{"formula": "Ni5PtSi3", "sg": "Amm2", "xc": "AM05", "remark": "doubtful: it relaxed to a cell whose proportions differ from the given one's by over 8%", "electronic density of states near the Fermi level (within about 0.4 eV) [states/eV per atom]": 0.451, "Pt2Si–Ni2Si mixing energy (P-62m endmembers as reference) [meV atom⁻¹]": 41.35}
{"formula": "Mo3VN4", "sg": "P-3m1", "case": "B_i⁰, supercell size: 32 atoms, reference: pure elements", "xc": "PET-OMat-S (machine-learned potential)", "defect formation energy [eV]": 4.00}
{"formula": "Al5GaP2Sb4", "sg": "Cm", "case": "V_Sb⁰ (site 2 of 4), 36 atoms per supercell", "xc": "hybrid DFT (HSE06)", "total spin moment per cell [Bohr magnetons]": 1, "maximum local spin moment [Bohr magnetons]": 0.081}
{"formula": "α-quartz silica", "sg": "P3_221", "case": "(0001) surface, thickness t = 5.5 Å", "observed": "SiO2 (phase not stated): electron affinity = 0.9 eV", "xc": "HSE06@PBE", "electron affinity χ [eV]": 4.12}
{"formula": "Sc2O3", "sg": "R3m", "case": "(11-20) surface, 10.2 Å film", "observed": "bulk Sc2O3 (Ia-3): band gap = 6.0 eV (approximate)", "xc": "hybrid DFT (HSE06)", "calculated direct band gap [eV]": 4.865}
{"formula": "Ni2CoSi6", "sg": "Immm", "xc": "SCAN", "electronic density of states near the Fermi level (within about 0.4 eV) [states/eV per atom]": 0.146}
{"formula": "3R-molybdenum disulfide", "case": "sheet, 4L", "observed": "MoS2 (2H monolayer, P63/mmc): ionisation energy = 6.02 eV (monolayer, UPS)", "xc": "PBE+D3(BJ)", "remark": "doubtful", "ionisation energy [eV]": 5.30}
{"formula": "Cu3MnNi4", "sg": "I4/mmm", "xc": "DFT-PBE", "remark": "doubtful", "electronic density of states near the Fermi level (within about 0.4 eV) [states/eV per atom]": 0.900, "degree of spin polarisation around EF [%]": -18.83}
{"formula": "ZrHf2Se4STe", "case": "sheet", "xc": "DFT-PBE", "ionisation energy [eV]": 5.08}
{"formula": "ordered In0.8Ga0.2As0.4Sb0.6", "sg": "Cm", "case": "Ga_Sb⁰ (site 3 of 3), 30 atoms per supercell", "xc": "optB88-vdW", "calculated HOMO-LUMO gap [eV]": 0.000}
{"formula": "ordered Na0.5Li0.5AlO2", "sg": "C222_1", "xc": "DFT-PBEsol", "calculated band gap [eV]": 4.04}
{"formula": "Mg7Ge7CN13", "sg": "R3", "xc": "hybrid DFT (HSE06)", "calculated width of the largest electronic gap close to EF [eV]": 2.162, "calculated HOMO-LUMO gap [eV]": 0.956, "maximum local spin moment [Bohr magnetons]": 0.360}
{"formula": "Ni16V6Si7 G-phase", "case": "Sb_Si (site 2 of 2), on 1 of 7 sublattice sites", "xc": "optB86b-vdW", "remark": "doubtful: it includes the strain energy of another functional's geometry", "ΔE_sub [eV]": 2.71}
{"formula": "C11b niobium disilicide", "observed": "NbSi2 (P6222): formation enthalpy = -138 kJ/mol (298 K)", "xc": "DFT-PBEsol", "remark": "doubtful: it includes the strain energy of another functional's geometry", "ΔHf [eV/atom]": -0.56}
{"formula": "ordered CdSe0.5Te0.5", "sg": "R3m", "case": "(11-20) surface, thickness t = 4.5 Å", "xc": "HSE06@PBE", "calculated band gap [eV]": 2.61}
{"formula": "zinc-blende gallium phosphide", "observed": "formation enthalpy = -103.8 kJ/mol, or -0.5379 eV/atom (from red phosphorus)", "xc": "DFT (r2SCAN)", "ΔHf [eV/atom]": -0.51}
{"formula": "C15 ZrMo2", "sg": "Fd-3m", "case": "Hf substituting for Zr, 1 in 8", "xc": "PET-OMat-S (machine-learned potential)", "ΔE_sub [eV]": -0.08}
{"formula": "ordered In0.5Ga0.5N", "sg": "P3m1", "case": "O_i⁰, 36 atoms per supercell", "observed": "In0.5Ga0.5N (alloy, wurtzite, P63mc): band gap = 1.75 eV (film, 295 K, optical absorption)", "xc": "HSE06@PBE", "calculated width of the largest electronic gap close to EF [eV]": 1.570, "calculated HOMO-LUMO gap [eV]": 1.570}
{"formula": "silver orthovanadate", "sg": "P-1", "xc": "DFT (r2SCAN)", "calculated width of the largest electronic gap close to EF [eV]": 1.143, "calculated HOMO-LUMO gap [eV]": 1.143}
{"formula": "rock-salt scandium monocarbide", "xc": "DFT-PBE", "electronic density of states near the Fermi level (within about 0.4 eV) [states/eV per atom]": 0.729}
{"formula": "SnSSe", "case": "neutral Se-on-S antisite (site 2 of 3) in a sheet, 27-atom cell", "xc": "DFT-PBEsol", "remark": "doubtful", "ionisation energy [eV]": 6.08}
{"formula": "fluorite calcium fluoride", "observed": "band gap = 12.2 eV (fluorite, low temperature)", "xc": "HSE06@PBE", "calculated band gap [eV]": 9.21}
{"formula": "ordered Sc0.5In0.5N", "sg": "C2/m", "xc": "HSEsol", "calculated band gap [eV]": 2.57}
{"formula": "ordered Ga0.5Al0.5Sb0.5As0.5", "sg": "Cm", "xc": "DFT (r2SCAN)", "remark": "doubtful: it includes the strain energy of another functional's geometry", "GaAlSb2–GaAlAs2 mixing energy (Cm endmembers as reference) [meV atom⁻¹]": 15.96}
{"formula": "SnZrBa2O6", "sg": "I4/m", "case": "Ba_i⁰, supercell size: 30 atoms, reference: pure elements", "xc": "DFT-PBE", "remark": "doubtful", "defect formation energy [eV]": 9.66}
{"formula": "CdPb3S4", "sg": "R-3m", "xc": "DFT-PBE", "remark": "doubtful", "me* [m_0]": 0.19}
{"formula": "W2SiGe", "sg": "Pmm2", "xc": "DFT-PBE", "unit-cell parameter a [Å]": 3.179, "unit cell dimension b [Å]": 3.554, "lattice constant c [Å]": 5.524}
{"formula": "YMg", "sg": "P-6m2", "case": "C_i⁰, 24 atoms per supercell", "xc": "DFT-PBEsol", "remark": "doubtful: the cells may differ in a second way, such as a distortion that only some of them made, so their differences needn't come from the stated change", "electronic density of states near the Fermi level (within about 0.4 eV) [states/eV per atom]": 1.051}
{"formula": "ordered SnS1.5Se0.5", "sg": "Imm2", "case": "(110) surface, thickness t = 10.5 Å", "xc": "PET-OMat-S (machine-learned potential)", "surface energy per unit area [J/m2]": 0.26}
{"formula": "AgNi2MgGe2", "sg": "Pmn2_1", "case": "(100) surface, thickness t = 6.1 Å", "xc": "DFT-PBE", "surface energy per unit area [J/m2]": 1.06}
{"formula": "CrPCl", "sg": "P3m1", "xc": "DFT (LDA)", "atomic volume [Å3/atom]": 17.2}
{"formula": "RuMgN2", "sg": "R3m", "xc": "r2SCAN+rVV10", "remark": "doubtful", "electronic density of states near the Fermi level (within about 0.2 eV) [states/eV per atom]": 0.449}